Calculated properties

DFT (LDA) gives the (100) surface of TiNiGeSi (space group Pmn21) (5.8 Å film) (remark: doubtful: it includes the strain energy of another functional's geometry) a specific surface energy of 1.60 J/m².
DFT-HSE06 predicts that a neutral interstitial oxygen atom (Oᵢ) in monoclinic ScCu₉Al₂ (space group C2/m) (36-atom cell, from the pure elements) (remark: doubtful: it includes the strain energy of another functional's geometry) has an E_form of -3.06 eV.
r2SCAN+rVV10 gives carbon substituting for boron (C_B) in tetragonal Sc₂Rh₄Pt₂B (space group I4/mmm) (1 in 4) a substitution energy of 1.35 eV.
DFT-PBEsol gives cobalt substituting for gallium (Co_Ga) in tetragonal Ga₂S₂Te (space group I4₁md) (1 in 16) (remark: doubtful) a computed largest energy gap near the Fermi level of 0.910 eV.
DFT-PBEsol predicts that the neutral carbon self-interstitial (Cᵢ) in tetragonal KBC₄N₄ (space group I4₁/a) (40-atom cell, from the pure elements) has an E_form of 2.25 eV.
DFT-r2SCAN gives Ti4AlCNO (space group Imm2) an E_form of -1.64 eV/atom.
DFT-PBEsol gives the (112̄0) surface plane of trigonal Li₃SmBi₂ (space group P3̄m1) (9.4 Å film) a DOS near EF (about ±0.2 eV) of 1.835 states/eV per atom, an electron spin polarization in an energy window around EF of 80.54 % and a maximum local spin moment of 5.610 μ_B.
r2SCAN+rVV10 gives a sheet of FeNiTe (space group P-3m1) (2 layers) (remark: doubtful) an energy of cleavage of 0.46 J/m².
MS-PBEl predicts that arsenic substituting for cobalt (As_Co) in cubic TaCo₂ (space group Fd3̄m) (1 in 16) has a DOS near EF (about ±0.4 eV) of 1.120 states/eV per atom, an electron spin polarization in an energy window around EF of -5.96 %, a M_tot per cell of 1.25 μ_B and a maximum local spin moment of 0.134 μ_B.
DFT-r2SCAN predicts that the (110) surface plane of monoclinic In₅S₇ (space group C2/m) (10.8 Å film) has a computed Eg of 0.00 eV.
DFT-PBEsol gives the (010) surface plane of monoclinic La₂PtSi₂ (space group C2/m) (6.4 Å film) a specific surface energy of 1.44 J/m².
DFT-r2SCAN predicts that the (100) surface plane of tetragonal Cd₄ZnSeTe₄ (space group I4̄m2) (9.0 Å film) has an E_vac − E_CBM of 3.79 eV.
PBEsol+DMFT gives BaRhSbO6 (space group P312) a largest persistent d-electron local moment in the paramagnet of 1.334 μ_B and a largest instantaneous d-shell magnetic moment of 1.845 μ_B.
DD-r2SCANH predicts that zincblende ZnO has a computed largest energy gap near the Fermi level of 2.452 eV and a computed gap between the highest occupied and lowest unoccupied levels of 2.452 eV. Experimentally, it has a band gap of 3.27 eV (zinc blende).
DFT-PBEsol gives gold substituting for copper (Au_Cu) (site 1 of 2) in hexagonal Co₁₁Cu₃ (space group P6̄m2) (16.7% Au) a DOS near EF (about ±0.4 eV) of 0.969 states/eV per atom, an electron spin polarization in an energy window around EF of -49.62 %, a M_tot per cell of 34.28 μ_B and a maximum local spin moment of 1.685 μ_B.
DFT (LDA) gives cadmium substituting for gallium (Cd_Ga) in hexagonal SrPtGa (space group P6₃/mmc) (1 in 8) a DOS near EF (about ±0.4 eV) of 0.541 states/eV per atom.
DFT-HSE06 gives tetragonal Ta₃Mo (space group P4/nmm) a computed Eg of 0.00 eV.
DFT (LDA) predicts that the (001) surface plane of orthorhombic CrGe₂ (space group Pnma) (4.1 Å film) has a workfunction of 4.27 eV.
DFT-r2SCAN predicts that indium substituting for aluminum (In_Al) in trigonal YCuAl (space group P31m) (1 in 9) has a unit-cell parameter a of 7.065 angstrom, a lattice parameter c of 4.010 angstrom, a ⟨d⟩ from the doped site to its 12 NNs of 3.024 angstrom and a per-atom volume change ΔV/V0 of 1.134 %.
MACE-MPA-0+D3(BJ) (machine-learned potential) gives tetragonal ZrOS (space group P4/nmm) a volume of 13.6 Å³ per atom. Experiment gives ZrOS (P213) a volume of 15.40 Å³/atom (diffraction).
DFT-PBEsol predicts that the (110) surface plane of tetragonal Y₅RhPd₄ (space group P4/mmm) (7.3 Å film) has a workfunction of 3.47 eV.
DFT-r2SCAN gives zinc substituting for gallium (Zn_Ga) in tetragonal Ca₅InGa₂ (space group I4/mcm) (12.5% Zn) a unit-cell parameter a of 8.077 angstrom, a lattice parameter c of 14.91 angstrom, an average nearest-neighbor distance at the doped site of 2.452 angstrom and a per-atom volume change ΔV/V0 of -0.051 %.
DFT (LDA) predicts that the (001) surface plane of tetragonal VPd (space group P4/nmm) (5.9 Å film) (remark: doubtful) has a DOS near EF (about ±0.2 eV) of 1.418 states/eV per atom.
DFT-HSE06 gives the (100) surface plane of tetragonal SrAc₂S₂H₄ (space group I4/mmm) (4.2 Å film) a computed Eg of 3.11 eV.
DFT-r2SCAN gives the neutral zirconium self-interstitial (Zrᵢ) in tetragonal Zr₂Ir₃PtSi₄ (space group P4̄m2) (30-atom cell) a DOS near EF (about ±0.4 eV) of 0.363 states/eV per atom.
DFT-r2SCAN gives the (100) surface plane of tetragonal Ir₃Ni (space group I4/mmm) (5.6 Å film) an average nearest-neighbour interatomic distance of 2.578 angstrom, a film thickness measured between the outermost atomic centers of 3.614 angstrom and a shortest interatomic distance of 2.567 angstrom.
DFT-r2SCAN predicts that the (100) surface plane of tetragonal TiNi₃Al₄ (space group I4/mmm) (9.7 Å film) has a workfunction of 4.47 eV.
DFT-r2SCAN gives the (101̄0) surface plane of hexagonal WCo (space group P6₃/mmc) (12.4 Å film) a computed Eg of 0.00 eV.
DFT-r2SCAN predicts that the (110) surface plane of tetragonal Zr₃Ag₅ (space group P4/mmm) (9.4 Å film) has a DOS near EF (about ±0.2 eV) of 0.597 states/eV per atom.
OFR2 gives orthorhombic YLuO₃ (space group Pnma) a computed Eg of 4.38 eV.
DFT-PBEsol gives the (11-20) surface of VS (space group P-6m2) (7.8 Å film) an average nearest-neighbour interatomic distance of 2.325 angstrom, a film thickness measured between the outermost atomic centers of 6.568 angstrom and a shortest interatomic distance of 2.303 angstrom.
DFT-HSE06 predicts that perovskite-type CdGeO₃ has a unit-cell parameter a of 5.272 angstrom, a b of 7.440 angstrom, a lattice parameter c of 5.214 angstrom, a D_calc of 7.569 g cm⁻³, an average nearest-neighbour interatomic distance of 1.967 angstrom and a shortest interatomic distance of 1.899 angstrom. In experiments on CdGeO3 (Pnma), a = 5.261, b = 7.426, c = 5.211 Å (diffraction, on the paper's own axes). In experiments on CdGeO3 (diopside type, C2/c), the density is 5.7 g/cm³ (direct density measurement).